Calculated properties

Zr$_4$NS in I4$_1$md, no. 109, (110) facet, 8.4 Å film / HSE / average DOS within approximately ±0.2 eV of the Fermi level 0.663 states/eV per atom
Ag$_4$CuIn in P3m1, no. 156, (11$\bar{2}$0) facet, 7.3 Å film / HSE / E$_{vac}$ − E$_F$ 4.09 eV
LuCr$_4$Al$_8$ in I4/mmm, no. 139 / BLYP / average DOS within approximately ±0.4 eV of the Fermi level 0.753 states/eV per atom / near-E$_F$ spin polarization -0.24 %
Mg5Rh6Sn in Cmmm, (010) surface, 13.1 Å film / r²SCAN+D3(BJ) / surface energy per unit area 2.17 J/m²
EuIrSn2 in Cmcm / GGA-PBEsol / unit-cell parameter a 4.351 angstrom / lattice parameter b 10.97 angstrom / c-axis lattice parameter 7.476 angstrom / ρ$_{calc}$ 10.83 g/cm^3 / average nearest-neighbor distance 2.810 angstrom / minimum nearest-neighbour distance 2.727 angstrom [measured: a = 4.348, b = 11.24, c = 7.512 Å (X-ray diffraction, on the paper's own axes)]
MnPt$_2$Se$_6$, isolated sheet / r²SCAN / unit-cell parameter a 3.665 angstrom / lattice parameter b 18.94 angstrom / out-of-plane distance between the outermost atoms 2.735 angstrom
KBaSb in P6$_3$/mmc, no. 194, (11$\bar{2}$0) facet, 8.9 Å film / GGA-PBEsol / EA 2.60 eV
ordered CdS$_{0.4}$Te$_{0.6}$ in Imm2, no. 44 / GAM / calculated minimum direct band gap 0.515 eV
Sc$_3$Co$_2$Si$_4$ in C2/m, no. 12, (010) facet, 7.8 Å film / r²SCAN / average DOS within approximately ±0.2 eV of the Fermi level 0.814 states/eV per atom
TbNi2Ge2 in I4/mmm / PBEsol+DMFT / largest local d moment surviving at long times in the paramagnet 0.081 μ_B / largest instantaneous d-shell magnetic moment 0.989 μ_B / mass enhancement m*/m 1.220
In$_6$GaP$_4$As$_3$ in Cm, no. 8, Li$_\text{i}$ (q = 0) center, 28-atom cell, from the pure elements / r²SCAN / defect formation energy 0.14 eV
tellurium trioxide in C2/m, no. 12, isolated sheet, 2 layers / GW (G0W0 from PBEsol) / calculated E$_g$ 5.57 eV [measured: bulk TeO3 (VF3-type rhombohedral (phase I, beta-TeO3), R-3c): band gap 3.25 eV (powder)]
Mo$_2$Rh$_2$Pt$_5$ in C2/m, no. 12 / r²SCAN+SOC / calculated E$_g$ 0.00 eV
As$_4$O$_2$SeS$_3$ in Cm, no. 8 / LDA (remark: doubtful: it includes the strain energy of another functional's geometry) / formation energy referenced to the C2/m phases of As$_2$OS$_2$ and As$_2$OSe$_2$ 5.837 meV atom⁻¹
BaZnGe3 in I4mm / r²SCAN / volume per atom 22.6 A^3/atom
Ag3CuZn12 in P4/mmm, Hg substituting for Ag (site 2 of 2), 16.7% Hg / r²SCAN (remark: doubtful: the k-mesh, or the interpolation on it, may be too coarse) / unit-cell parameter a 3.852 angstrom / c-axis lattice parameter 15.72 angstrom